| Crystal | Space group | System | Functional | Remark | Result | experiment |
|---|---|---|---|---|---|---|
| BaRu2Rh2B4 | P-4 | - | DFT (PBE) | - | volume per atom 13.2 Å³/atom | - |
| LiAsO3 (lithium metaarsenate) | R3c, no. 161 | without spin polarization | r2SCAN meta-GGA | - | crystal density 5.07 g/cc; crystal binding energy relative to isolated atoms 4.16 eV/atom | LiAsO3 (C2/c): density 3.66 g/cm³ (single crystal, pycnometry) |
| CsMgCl3 (caesium magnesium chloride) | P63/mmc, no. 194 | - | HSE06 hybrid DFT | - | calculated E_g^dir 6.80 eV | band gap 8.5 eV |
| MgAl2H8 (magnesium aluminium hydride) | P2, no. 3 | - | G0W0 with the Bethe-Salpeter equation (from r2SCAN) | estimated for the indirect exciton, with the direct one at 5.25 eV | calculated optical gap E_opt from G_0W_0 plus the Bethe-Salpeter equation 4.93 eV | - |
| Cu(OH)F (copper(II) hydroxyfluoride) | Pna21, no. 33 | - | r2SCAN meta-GGA | - | maximum local moment m_max 0.66 μ_B; spontaneous magnetization 0.00 T; E(lowest non-FM order) − E(FM) -18 meV per magnetic atom | - |
| LiBeB3N4 | C2, no. 5 | - | r2SCANh | - | calculated E_g^dir 5.26 eV; crystal density 1.98 g/cc | - |
| Rb2TaNF4 | P4mm, no. 99 | - | r2SCAN+rVV10 | - | net magnetization 0.00 μB per atom | - |
| Li2BiO2I | Amm2, no. 38 | - | r2SCAN+rVV10 | - | crystal density 5.95 g/cc; decomposition energy (negative if stable) 50 meV atom⁻¹; crystal binding energy relative to isolated atoms 3.68 eV/atom | - |